Task: estimate the hybrid DFT (HSE06) result for Y4HfZrN6 (C2/m).
Answer: polycrystalline P-wave velocity 7.467 km/s, transverse elastic wave velocity in the polycrystal 4.575 km/s and elastic Debye temperature θD 633.4 K

Q: What does DFT-PBEsol give for Au2Al2SeS3 (P1)?
A: The polycrystalline P-wave velocity is 4.310 km/s, the transverse elastic wave velocity in the polycrystal is 2.269 km/s and the elastic Debye temperature θD is 281.6 K.

Q: What does MACE-MPA-0 (machine-learned potential) give for MgLa3N (Pm-3m)?
A: The polycrystalline P-wave velocity is 3.848 km/s, the transverse elastic wave velocity in the polycrystal is 2.127 km/s and the elastic Debye temperature θD is 233.5 K.

Task: estimate the hybrid DFT (HSE06) result for Y6SnGeC2 (Fm-3m).
Answer: polycrystalline P-wave velocity 5.741 km/s, transverse elastic wave velocity in the polycrystal 3.563 km/s and elastic Debye temperature θD 413.1 K

Q: What does PET-OMAD-S (machine-learned potential) give for MgTi3N (Pm-3m)?
A: The polycrystalline P-wave velocity is 7.288 km/s, the transverse elastic wave velocity in the polycrystal is 3.880 km/s and the elastic Debye temperature θD is 532.6 K.

Task: estimate the DFT-PBEsol result for Ca2FeCo3Si4 (C222).
Answer: polycrystalline P-wave velocity 6.946 km/s, transverse elastic wave velocity in the polycrystal 4.147 km/s and elastic Debye temperature θD 559.1 K

Q: What does GFN1-xTB (tight binding) give for Ag7Al (Fm-3m)?
A: The polycrystalline P-wave velocity is 3.867 km/s, the transverse elastic wave velocity in the polycrystal is 1.509 km/s and the elastic Debye temperature θD is 192.7 K.

Task: estimate the PET-OMAD-S (machine-learned potential) result for RuCuAl6 (Fm-3m).
Answer: polycrystalline P-wave velocity 6.240 km/s, transverse elastic wave velocity in the polycrystal 2.990 km/s and elastic Debye temperature θD 413.0 K

Task: estimate the SevenNet-l3i5 (machine-learned potential) result for W2Rh (Fd-3m).
Answer: polycrystalline P-wave velocity 5.454 km/s, transverse elastic wave velocity in the polycrystal 2.552 km/s and elastic Debye temperature θD 336.7 K

Measurements on HfPd2Al (Fm-3m) find a Debye temperature of 177 K (cubic Heusler, calorimetric, heat capacity).
Q: What does PET-OMAD-S (machine-learned potential) give for Heusler HfPd2Al (Fm-3m)?
A: The polycrystalline P-wave velocity is 4.189 km/s, the transverse elastic wave velocity in the polycrystal is 1.488 km/s and the elastic Debye temperature θD is 199.7 K.

Task: estimate the DFT-PBEsol result for La2Sc4InGa5 (I4/mmm).
Answer: polycrystalline P-wave velocity 4.427 km/s, transverse elastic wave velocity in the polycrystal 2.389 km/s and elastic Debye temperature θD 287.6 K

Q: What does PET-OMat-S (machine-learned potential) give for HfMoV4 (F-43m)?
A: The polycrystalline P-wave velocity is 4.917 km/s, the transverse elastic wave velocity in the polycrystal is 2.026 km/s and the elastic Debye temperature θD is 275.2 K.

Task: estimate the PET-OMat-S (machine-learned potential) result for ZrNi4Ga (F-43m).
Answer: polycrystalline P-wave velocity 5.379 km/s, transverse elastic wave velocity in the polycrystal 2.696 km/s and elastic Debye temperature θD 382.7 K

Task: estimate the SevenNet-0 (machine-learned potential) result for magnesium silicofluoride (Fm-3m).
Answer: polycrystalline P-wave velocity 7.353 km/s, transverse elastic wave velocity in the polycrystal 4.034 km/s and elastic Debye temperature θD 574.1 K

Task: estimate the MACE-MPA-0 (machine-learned potential) result for HfNbV4 (F-43m).
Answer: polycrystalline P-wave velocity 5.243 km/s, transverse elastic wave velocity in the polycrystal 2.523 km/s and elastic Debye temperature θD 338.3 K

Task: estimate the DFT-PBEsol result for Fe3Se (Cmcm).
Answer: polycrystalline P-wave velocity 5.138 km/s, transverse elastic wave velocity in the polycrystal 2.595 km/s and elastic Debye temperature θD 376.9 K

In the lab, GaSb (F-43m) shows a longitudinal speed of sound of 4.26 km/s (298 K) and a transverse speed of sound of 2.52 km/s. In the lab, GaSb (sphalerite, F-43m) shows a Debye temperature of 265.5 K (from elastic constants, from elastic moduli, at 0 K).
Q: What does DFT (r2SCAN) give for wurtzite gallium(III) antimonide?
A: The polycrystalline P-wave velocity is 4.239 km/s, the transverse elastic wave velocity in the polycrystal is 2.494 km/s and the elastic Debye temperature θD is 268.4 K.

Q: What does DFT-PBEsol give for Hf3ZrNi2Ga6 (R3m)?
A: The polycrystalline P-wave velocity is 4.959 km/s, the transverse elastic wave velocity in the polycrystal is 2.816 km/s and the elastic Debye temperature θD is 373.4 K.

Q: What does SevenNet-l3i5 (machine-learned potential) give for YScZnNi (F-43m)?
A: The polycrystalline P-wave velocity is 4.301 km/s, the transverse elastic wave velocity in the polycrystal is 1.900 km/s and the elastic Debye temperature θD is 239.0 K.

Q: What does DFT-PBEsol give for K2NaH2F (Cmcm)?
A: The polycrystalline P-wave velocity is 4.779 km/s, the transverse elastic wave velocity in the polycrystal is 2.838 km/s and the elastic Debye temperature θD is 356.1 K.

Task: estimate the DFT (r2SCAN) result for Mg2HgGe (Fm-3m).
Answer: polycrystalline P-wave velocity 3.638 km/s, transverse elastic wave velocity in the polycrystal 1.777 km/s and elastic Debye temperature θD 219.4 K

Task: estimate the DFT-PBEsol result for Ca3MgCdAl (I4/mmm).
Answer: polycrystalline P-wave velocity 4.592 km/s, transverse elastic wave velocity in the polycrystal 2.675 km/s and elastic Debye temperature θD 294.6 K

Q: What does DFT (LDA) give for Mg2HgZnTe3Se (Pm)?
A: The polycrystalline P-wave velocity is 3.506 km/s, the transverse elastic wave velocity in the polycrystal is 1.692 km/s and the elastic Debye temperature θD is 183.4 K.

Task: estimate the DFT-PBEsol result for Ba2CdSeO6 (Fm-3m).
Answer: polycrystalline P-wave velocity 5.543 km/s, transverse elastic wave velocity in the polycrystal 3.017 km/s and elastic Debye temperature θD 420.4 K